Calculated properties

SnMo6S8 (R-3); r2SCAN meta-GGA (remark: doubtful: the average over energy may be far from the value at the Fermi level itself, and can even change the other way); density of states within about 0.4 eV of the Fermi level: 0.487 states/eV per atom
GaZnNi2 (P4/mmm), (110) surface plane, slab thickness = 10.1 Å; r2SCAN meta-GGA; work function: 4.8 eV
AlNbHfC (P-3m1); r2SCAN meta-GGA; lattice constant a: 3.188 Å; lattice constant c: 14.12 Å
Pb2SeS, freestanding sheet; HSE06@PBE; electron affinity: 2.8 eV
Ba2ZrSnO6 (P4/mmm); MACE-MPA-0 (machine-learned potential); formation energy: -2.9 eV per atom
3C-metallic silver, Pd_Ag center, 1 out of 27; DFT (PBEsol) (remark: doubtful); density of states within about 0.4 eV of the Fermi level: 0.323 states/eV per atom
Cs3KAg2SbBi (Pm); DFT (PBE); mean distance from K to its 15 nearest neighbours: 4.241 Å; mean distance from Cs to its 15 nearest neighbours: 4.217 Å
CuCoSi2 (Pmn2_1), (100) surface plane, slab thickness = 10.2 Å; DFT (PBEsol); density of states within about 0.2 eV of the Fermi level: 0.457 states/eV per atom
caesium chloride (Pm-3m); DFT (PBE); calculated band gap: 5.3 eV [experimental value: band gap = 8.3 eV (CsCl type, mostly low-temperature values)]
Zr3WTiC5 (R3m), neutral C vacancy (site 5 of 5), 30-atom cell, from the pure elements; r2SCAN meta-GGA (remark: doubtful: the cells may differ in a second way, such as a distortion that only some of them made, so their differences needn't come from the stated change); formation energy: -0.2 eV
Ge3SiO8 (Cmmm), As substituting for O (site 3 of 3), 1 in 16; r2SCAN meta-GGA; net spin moment of the cell: 1 μB; largest spin moment on one atom: 0.340 μB
NbPO5 (P4/nmm), neutral O vacancy (next to 1 P), 28-atom cell, from the pure elements; SevenNet-0+D3(BJ) (machine-learned potential); formation energy: 5.0 eV
W3TaS6Te2 (P3m1), Sb_Te center (next to 3 Ta), 1 out of 6; PBE+D3(BJ); density of states within about 0.4 eV of the Fermi level: 0.176 states/eV per atom
Sc2LuN3 (P-3m1); DFT (PBEsol); bulk modulus: 201 GPa
dhcp Pd (P63/mmc), (0001) surface, 4.5 Å film; DFT (PBEsol); density of states within about 0.2 eV of the Fermi level: 2.353 states/eV per atom
AlBN2 (P3m1), (11-20) surface plane, slab thickness = 10.0 Å; DFT (PBEsol); ionization potential: 5.0 eV
TaGe2, (0001) film, about 9 Å thick, with As for the outermost Ge; DFT (PBEsol); density of states within about 0.2 eV of the Fermi level: 0.423 states/eV per atom
AuPd (R-3m), (11-20) surface plane, slab thickness = 9.8 Å; rSCAN (remark: doubtful: it includes the strain energy of another functional's geometry); surface energy: 1.4 J/m²
CrN (P-6m2), (11-20) surface, 6.7 Å film; DFT (PBE); surface energy: 2.6 J/m²
Al6GaAs7 (Cm), Vac_As^× center (site 3 of 7), 42-atom host supercell, chemical potentials taken from the elemental phases; r2SCAN meta-GGA (remark: doubtful: it includes the strain energy of another functional's geometry); formation energy: 4.0 eV
MoW2Ge6 (C222); DFT (PBE); volume: 16 Å³ per atom
cobalt metal (Fm-3m), (001) surface plane, slab thickness = 8.7 Å; MEAM (force field); surface energy: 2.3 J/m² [experimental value: Co (Fm-3m): mean surface energy = 2.282 J/m² (high temperature, near melting point)]
NaSi2N3 (Cm), Vac_Na^× center, 36-site supercell; DFT-LDA (remark: doubtful); net spin moment of the cell: 0.149 μB; largest spin moment on one atom: 0.032 μB
strontianite (strontium carbonate), (001) surface plane, slab thickness = 12.8 Å; DFT (PBE); mean distance to the nearest neighbour: 1.547 Å; distance between the film's outermost nuclei: 11.29 Å; shortest distance between two atoms: 1.283 Å
InAl2P2As (P3m1), neutral O interstitial, 24-atom cell, from the pure elements; revPBE (remark: doubtful: it includes the strain energy of another functional's geometry); formation energy: -1.7 eV
δ′-NbN (P63/mmc), (10-10) surface, 7.7 Å film; rev-vdW-DF2 (remark: doubtful: it includes the strain energy of another functional's geometry); surface energy: 2.5 J/m²
hexagonal GeSb2Te4 (R-3m); DFT (PBE); lattice constant a: 4.324 Å; lattice constant c: 39.44 Å [experimental value: a = 4.25, c = 41 Å (selected-area electron diffraction)]
WNbSSe3 (P3m1), Mo_W center, 1 out of 4; r2SCAN+D3(BJ); substitution energy: -0.4 eV
Si4C3Ge (Amm2), Ge_i^× center, 48-site supercell; DFT-LDA; density of states within about 0.4 eV of the Fermi level: 0.086 states/eV per atom
AlInAsSb (P3m1); DFT-LDA; density of states within about 0.4 eV of the Fermi level: 0.079 states/eV per atom
SnAg2BaS4 (I222), (010) surface plane, slab thickness = 7.1 Å; DFT-LDA (remark: doubtful: it includes the strain energy of another functional's geometry); surface energy: 0.4 J/m²
Cu2GaScO4 (P-3m1), neutral Ga vacancy, 32-atom cell; DFT (PBEsol); calculated widest gap near the Fermi level: 1.675 eV; calculated gap between filled and empty levels: 0.000 eV